DFT results

When HfNbPd in P4/nmm, tetragonal is calculated with SevenNet-0 (machine-learned potential), the mean atomic volume is 18.4 Å³ per atom.

We ran r²SCAN+D3(BJ) on BiK2S4Y in P2/m, monoclinic and found that its mean atomic volume is 26.1 Å³ per atom.

When quaternary Heusler CoMnNiSn (-0.5% isotropic strain within the (001) plane) is calculated with AM05, the mean atomic volume is 13.1 Å³ per atom.

When AsSb3Se2Y6 in C2, monoclinic is calculated with HSE12s, the mean atomic volume is 26.8 Å³ per atom.

We ran DFT (r2SCAN) on Zn3Al in P-6m2 and found that its mean atomic volume is 14.9 Å³ per atom.

We ran PET-OMAD-S (machine-learned potential) on Sc2PBi in P63/mmc (+1.5% biaxial strain in the (11-20) plane) and found that its mean atomic volume is 22.0 Å³ per atom.

We ran r²SCAN+SOC on tantalum pentoxide in Pmmn, orthorhombic (-2% isotropic strain within the (001) plane) and found that its mean atomic volume is 13.4 Å³ per atom. Experiment gives unstrained Ta2O5 (Pmmm) a volume of 12.73 Å³/atom (diffraction).

When O2RaSr in R-3m, rhombohedral is calculated with PET-MAD-S 1.6+D3(BJ) (machine-learned potential), the mean atomic volume is 20.1 Å³ per atom.

We ran MACE-MPA-0 (machine-learned potential) on Zn2Ga2O5 in R3m (-3% biaxial strain in the (10-10) plane) and found that its mean atomic volume is 11.2 Å³ per atom.

We ran DFT-LDA on As2Ga3P in Imm2, orthorhombic and found that its mean atomic volume is 21.1 Å³ per atom.

When S2SeTeZn4 in Pm, monoclinic is calculated with PET-MAD-S 1.6+D3(BJ) (machine-learned potential), the mean atomic volume is 22.1 Å³ per atom.

We ran DFT (PBEsol) on CaGe2Ru2Sr in P4mm, tetragonal and found that its mean atomic volume is 21.4 Å³ per atom.

We ran DFT (PBEsol) on Ta2Si3C5 in P3m1 (-1.5% uniaxial strain along [0001]) and found that its mean atomic volume is 11.7 Å³ per atom.

We ran hybrid DFT (HSE06) on BaYZn4 in Immm, orthorhombic (remark: doubtful: it relaxed to a cell whose proportions differ from the given one's by over 8%) and found that its mean atomic volume is 24.4 Å³ per atom.

We ran r²SCAN+D3(BJ)-ATM on Br2Fr2K2O in I4/mmm, tetragonal and found that its mean atomic volume is 36.1 Å³ per atom.

When AlCaIn in I4/mmm, tetragonal is calculated with DFT-LDA, the mean atomic volume is 23.7 Å³ per atom.